Simulation summary

Task: estimate the PBEsol result for a (111) slab of cubic nickel diarsenide (No. 225) (t_film = 6.7 Å).
Answer: vacuum work function 4.62 eV

Task: estimate the r2SCAN result for a substitutional vanadium atom in hcp indium (No. 194) (site fraction 1/36) (remark: doubtful: it includes the strain energy of another functional's geometry).
Answer: substitution energy 0.90 eV

Task: estimate the vdW-DF-C09 result for a (100) slab of FeB-type titanium monosilicide (No. 62) (t_film = 6.5 Å) (remark: doubtful: it includes the strain energy of another functional's geometry).
Answer: surface energy σ 2.79 J m⁻²

Task: estimate the WC result for LaLuY2O6 (P3m1) (remark: doubtful).
Answer: average electron effective mass 1.66 m_e

Q: What does PBE+D3(BJ) give for an atomically thin sheet of tetragonal MgO2Pb (No. 99) (layer number N = 1) (remark: doubtful)?
A: The VBM depth below vacuum is 4.31 eV.

Q: What does PBE give for a neutral O vacancy (V_O) (site 1 of 5) in trigonal Ba3Nb2O15Sr2Ta2 (No. 156) (24 atoms per supercell, pure elements as reference) (remark: doubtful: it includes the strain energy of another functional's geometry)?
A: The defect formation energy is 5.72 eV.

Task: estimate the MS2 result for a (110) slab of cubic strontium hydride (No. 225) (t_film = 8.3 Å).
Answer: calculated band gap 2.13 eV

Task: estimate the optB86b-vdW result for a (001) slab of orthorhombic MoNb2Si6 (No. 21) (t_film = 19.6 Å).
Answer: N(E) within ~0.2 eV of EF 0.493 states/eV per atom

Q: What does PBEsol give for Fe substituting for Ir in ThIr3B2 (P6/mmm) (1 in 18)?
A: The substitution energy is 0.58 eV.

Q: What does PBEsol give for a (010) slab of monoclinic ordered In0.5Ga0.5N (No. 8) (t_film = 15.1 Å)?
A: The E_vac − E_CBM is 4.77 eV.

Q: What does HSE06@PBE give for an atomically thin sheet of rhombohedral gallium telluride (No. 160) (3 monolayers)?
A: The calculated Eg (direct) is 1.562 eV.
Experiment gives GaTe (P63/mmc) a smallest direct gap of 1.45 eV (film, optical transmission).

Q: What does HSE06@PBE give for an atomically thin sheet of orthorhombic ordered Sn0.5Ge0.5Se (No. 26) (layer number N = 1) (remark: doubtful)?
A: The VBM depth below vacuum is 4.98 eV.

Task: estimate the r²SCAN+D3(BJ)-ATM result for orthorhombic InN3ScY (No. 44) (remark: doubtful).
Answer: harmonic mean of the directional hole effective masses 0.636 m_e

Q: What does HSE06@PBE give for a (11-20) slab of rhombohedral BiNaSSe (No. 160) (t_film = 8.3 Å)?
A: The VBM depth below vacuum is 5.31 eV.

Task: estimate the PBE+D3(BJ) result for a P dopant on a S site (P_S) (site 2 of 2) in trigonal S2Se2SnTi (No. 156) (doped with 25% phosphorus).
Answer: N(E) within ~0.4 eV of EF 0.324 states/eV per atom

Task: estimate the PET-OMat-S (machine-learned potential) result for alpha-Sn (Fd-3m).
Answer: mean atomic volume 36.8 A^3/atom
In the lab, it shows a volume of 34.19 Å³/atom (diffraction).

Task: estimate the r2SCAN result for a (010) slab of monoclinic ordered Hf0.5Zr0.5N (No. 12) (t_film = 8.1 Å).
Answer: vacuum work function 3.28 eV

Q: What does PBEsol give for the (11-20) surface of PtCoSi4 (R-3m) (5.8 Å film)?
A: The vacuum work function is 4.95 eV.

Q: What does HSE06@PBE give for orthorhombic ordered GeS0.5Se0.5 (No. 26)?
A: The calculated band gap is 1.50 eV.
As measured, GeS0.5Se0.5 (alloy, Pnma) has a band gap of 1.28 eV (optical absorption).

Q: What does PBE give for AlB2-type titanium diboride?
A: The N(E) within ~0.2 eV of EF is 0.127 states/eV per atom.

Task: estimate the r2SCAN result for tetragonal C2TaTi (No. 123).
Answer: N(E) within ~0.2 eV of EF 0.281 states/eV per atom and avg. Fermi velocity vF 7.203 10⁵ m/s

Q: What does SevenNet-0 (machine-learned potential) give for a (10-10) slab of C14 MgZn2 (t_film = 4.5 Å)?
A: The surface energy σ is 0.76 J m⁻².

Task: estimate the PBEsol result for a (001) slab of orthorhombic CoMnSi (No. 62) (t_film = 13.6 Å).
Answer: magnetic moment 1.18 μ_B/atom

Task: estimate the PBEsol+D3(BJ) result for a (111) slab of gold (t_film = 7.1 Å) (remark: doubtful: it includes the strain energy of another functional's geometry).
Answer: surface energy σ 1.76 J m⁻²
As measured, Au (Fm-3m) has a mean surface energy of 1.35 J/m² (solid-vapor).